Computed values

Sc4ZrO [C2/c], (201) surface by r2SCAN+rVV10 → workfunction 3.20 eV
Ag2Zn2F7 [Fd-3m, no. 227] by DFT-r2SCAN → E_form -1.99 eV atom⁻¹
Mn2Co4GaGe [R-3m, no. 166] by DFT-r2SCAN → crystal elongation from the Wulff construction 1.004, Wulff shape flatness 1, Wulff-averaged surface energy 2.15 J/m², nanoparticle formation energy (size 5 nm) -0.064 eV atom⁻¹, Wulff shape sphericity Ψ 0.96
ThPdGa5 [P4/mmm], (112) surface by DFT-r2SCAN → H2S adsorption energy ΔE_ads in the molecular state from r2SCAN -0.65 eV
IrSiTe [Pbca, no. 61] by DFT-r2SCAN → density 10.04 g/cm³, energy relative to the most stable decomposition products -37 meV per atom, cohesive energy of the solid 5.24 eV atom⁻¹
WFe2 [P63/mmc, no. 194], double counting: fixed, kelvin: 600 by r2SCAN+DMFT at 600 K with a fixed double counting, paramagnetic → DMFT bandgap E_g in the PM phase 0.0 eV
Sr2IrO4 [I4/mmm, no. 139] by r2SCAN, harmonic → minimum optical phonon frequency at q = 0 (r2SCAN, imaginary given as negative) 107 cm^-1, largest vibrational wavenumber at the Brillouin-zone centre (r2SCAN, LO shift omitted) 682 cm^-1, min. cell-doubling phonon freq. (r2SCAN, imaginary as negative) -171 cm^-1, largest-magnitude imaginary frequency in the r2SCAN phonon spectrum (shown as negative, 0 if none) -171 cm^-1, phonon cutoff frequency from r2SCAN 841 cm^-1; vs experiment: Sr2IrO4 (layered perovskite (Ruddlesden-Popper n=1), I41/acd): highest zone-centre phonon 693 cm⁻¹ (single crystal, 50 K, Raman scattering)
CsAu2Bi2 [I4/mmm] by r2SCAN+rVV10 → density 10.25 g/cm³, energy relative to the most stable decomposition products 73 meV per atom, cohesive energy of the solid 2.85 eV atom⁻¹, total density of states (TDOS) at E_F 0.41 per eV per atom
ScPdIn2 [I4/mmm, no. 139] by DFT-r2SCAN → magnetic moment per atom 0.00 μB/atom
Li6MgGa2 [R-3m, no. 166] by r2SCAN+rVV10 → magnetic moment per atom 0.00 μB/atom
(10-1)-oriented Sr2GaSnN surface [P21/m, no. 11] by DFT-r2SCAN → surface energy per unit area 0.73 J/m²
chalcopyrite ZnSiAs2 by the study of doping limits (r2SCAN, against HSE06's band edges) → n-type doping limit (E_CBM − E_F) 0.44 eV, Fermi-level limit for hole doping, measured upward from the top of the valence band -0.37 eV, lower of the n-type and p-type doping limits -0.37 eV